Computed values

Within DFT (r2SCAN), Cr3Ir7 (Amm2) is found to have a largest atomic moment of 2.13 μB, a magnetisation of 0.00 T and a size of the spin polarisation at Fermi level of 0.00 %. trigonal Bi7Ru16VO48 (P-31m, trigonal) was studied in DFT (r2SCAN), where its largest atomic moment equals 1.30 μB, its magnetisation equals 0.00 T and its size of the spin polarisation at Fermi level equals 0.00 %. Within r2SCANh, cubic Cu6GaO8 (Fm-3m, cubic) (remark: the magnetic order is undecided) is found to have a largest atomic moment of 0.66 μB and a magnetisation of 0.06 T. Within DFT (r2SCAN), Ca5CePd6 (Cmmm) is found to have a largest atomic moment of 0.82 μB, a magnetisation of 0.04 T, a size of the spin polarisation at Fermi level of 40 % and a lead of parallel spins over the best other order of 5 meV per magnetic atom. BiNi2BP2O10 (P21/m) was studied in r2SCAN+U, where its largest atomic moment equals 1.73 μB, its magnetisation equals 0.00 T and its lead of parallel spins over the best other order equals -2 meV per magnetic atom. Within DFT (r2SCAN), trigonal Ba3NiRuIrO9 (P-3m1, trigonal) is found to have a largest atomic moment of 1.72 μB, a magnetisation of 0.06 T, a size of the spin polarisation at Fermi level of 100 % and a lead of parallel spins over the best other order of -12 meV per magnetic atom. tetragonal Pt2NiSn (I4/mmm, tetragonal) was studied in DFT (r2SCAN) (remark: the magnetic order is undecided), where its largest atomic moment equals 0.38 μB, its magnetisation equals 0.00 T, its size of the spin polarisation at Fermi level equals 0.00 % and its lead of parallel spins over the best other order equals -4 meV per magnetic atom. monoclinic La24ScTi7O48 (Cm, monoclinic) was studied in r2SCAN+U (remark: the magnetic order is undecided), where its largest atomic moment equals 0.62 μB, its magnetisation equals 0.06 T and its lead of parallel spins over the best other order equals 0.0 meV per magnetic atom. triclinic NiSc7Cr8Te8O48 (P-1, triclinic) was studied in r2SCAN+U (remark: the magnetic order is undecided), where its largest atomic moment equals 2.41 μB, its magnetisation equals 0.13 T, its size of the spin polarisation at Fermi level equals 100 % and its lead of parallel spins over the best other order equals -7 meV per magnetic atom. half-Heusler TiIrSn was studied in r2SCAN+rVV10, where its largest atomic moment equals 0.59 μB, its magnetisation equals 0.19 T, its size of the spin polarisation at Fermi level equals 68 % and its lead of parallel spins over the best other order equals 28 meV per magnetic atom. Within DFT (r2SCAN), monoclinic ScFe10Si2 (C2/m, monoclinic) is found to have a largest atomic moment of 2.75 μB, a magnetisation of 1.70 T, a size of the spin polarisation at Fermi level of 21 % and a lead of parallel spins over the best other order of 153 meV per magnetic atom. Within r2SCAN+U, Mg3CoV16O36 (I4) is found to have a largest atomic moment of 2.67 μB, a magnetisation of 0.00 T and a lead of parallel spins over the best other order of -1 meV per magnetic atom. Within r2SCANh, Li16Tl15MgZn16S32 (P1) (remark: the magnetic order is undecided) is found to have a largest atomic moment of 0.12 μB and a magnetisation of 0.01 T. rhombohedral La7Mo7O30 (R-3, rhombohedral) was studied in r2SCAN+rVV10 (remark: the magnetic order is undecided), where its largest atomic moment equals 1.10 μB, its magnetisation equals 0.06 T and its lead of parallel spins over the best other order equals 2 meV per magnetic atom. Within DFT (r2SCAN), tetragonal Zr3Ga (P42/n, tetragonal) (remark: the magnetic order is undecided) is found to have a largest atomic moment of 0.08 μB, a magnetisation of 0.04 T, a size of the spin polarisation at Fermi level of 2 % and a lead of parallel spins over the best other order of 0.0 meV per magnetic atom. Within DFT (r2SCAN), monoclinic Mn2V3O8 (C2/m, monoclinic) is found to have a largest atomic moment of 4.03 μB, a magnetisation of 0.00 T and a lead of parallel spins over the best other order of -5 meV per magnetic atom. Within DFT (r2SCAN), CsCl-type TiCo is found to have a largest atomic moment of 1.41 μB, a magnetisation of 0.39 T, a size of the spin polarisation at Fermi level of 65 % and a lead of parallel spins over the best other order of 86 meV per magnetic atom. Within DFT (r2SCAN), Mn3Nb6O11 (P-3m1) is found to have a largest atomic moment of 4.14 μB, a magnetisation of 0.00 T and a lead of parallel spins over the best other order of -48 meV per magnetic atom. Within DFT (r2SCAN), orthorhombic In12RuV3O28 (Imm2, orthorhombic) is found to have a largest atomic moment of 1.35 μB, a magnetisation of 0.00 T and a lead of parallel spins over the best other order of -5 meV per magnetic atom. Within hybrid DFT (HSE06), monoclinic Ca8Mn8HfSi7O32 (Cm, monoclinic) is found to have a largest atomic moment of 4.27 μB, a magnetisation of 0.00 T and a lead of parallel spins over the best other order of -9 meV per magnetic atom. Fe2O3 (Ia-3) was studied in r2SCAN+U, where its largest atomic moment equals 3.97 μB, its magnetisation equals 0.00 T and its lead of parallel spins over the best other order equals -126 meV per magnetic atom. When Fe2O3 (Ia-3) is measured, the ordered moment is 4.02 μB (for Fe, 10 K, neutron powder diffraction). When Fe2O3 (maghemite) is measured, the saturation magnetisation is 0.535 T. Within DFT (r2SCAN), La3AuSi3 (Imm2) is found to have a largest atomic moment of 0.20 μB, a magnetisation of 0.00 T, a size of the spin polarisation at Fermi level of 0.00 % and a lead of parallel spins over the best other order of -5 meV per magnetic atom. trigonal YMn2C2 (P-3m1, trigonal) was studied in DFT (r2SCAN), where its largest atomic moment equals 2.81 μB, its magnetisation equals 0.00 T, its size of the spin polarisation at Fermi level equals 0.00 % and its lead of parallel spins over the best other order equals -79 meV per magnetic atom. monoclinic Ca7Sc16RhSe32 (C2/m, monoclinic) was studied in DFT (r2SCAN), where its largest atomic moment equals 0.74 μB, its magnetisation equals 0.00 T and its lead of parallel spins over the best other order equals -6 meV per magnetic atom. Within r2SCAN+D4, rhombohedral YCl (R-3m, rhombohedral) (remark: the magnetic order is undecided) is found to have a largest atomic moment of 0.27 μB, a magnetisation of 0.18 T, a size of the spin polarisation at Fermi level of 80 % and a lead of parallel spins over the best other order of 1 meV per magnetic atom. Within r2SCANh, triclinic MoIn3Al8Sb12 (P1, triclinic) (remark: the magnetic order is undecided) is found to have a largest atomic moment of 2.16 μB and a magnetisation of 0.00 T. hexagonal Mg2Co3Si (P63/mmc, hexagonal) was studied in DFT (r2SCAN), where its largest atomic moment equals 1.67 μB, its magnetisation equals 0.02 T, its size of the spin polarisation at Fermi level equals 28 % and its lead of parallel spins over the best other order equals -19 meV per magnetic atom. Within DFT (r2SCAN), Ag24RuSb7O32 (P1) (remark: the magnetic order is undecided) is found to have a largest atomic moment of 1.44 μB, a magnetisation of 0.04 T and a lead of parallel spins over the best other order of 0.0 meV per magnetic atom. Within DFT (r2SCAN), LiSr2Ge2 (P4/mbm) (remark: the magnetic order is undecided) is found to have a largest atomic moment of 0.05 μB, a magnetisation of 0.02 T and a size of the spin polarisation at Fermi level of 33 %. Within HSEsol, orthorhombic AgMg15Si16O48 (Cmm2, orthorhombic) (remark: the magnetic order is undecided) is found to have a largest atomic moment of 0.48 μB and a magnetisation of 0.02 T. La3Cu4 (Immm) was studied in DFT (r2SCAN) (remark: the magnetic order is undecided), where its largest atomic moment equals 0.11 μB, its magnetisation equals 0.04 T and its size of the spin polarisation at Fermi level equals 13 %. Within r2SCAN+U, monoclinic Mo4O4(PO4)5 (Cc, monoclinic) (remark: the magnetic order is undecided) is found to have a largest atomic moment of 0.43 μB, a magnetisation of 0.02 T and a lead of parallel spins over the best other order of 0.0 meV per magnetic atom.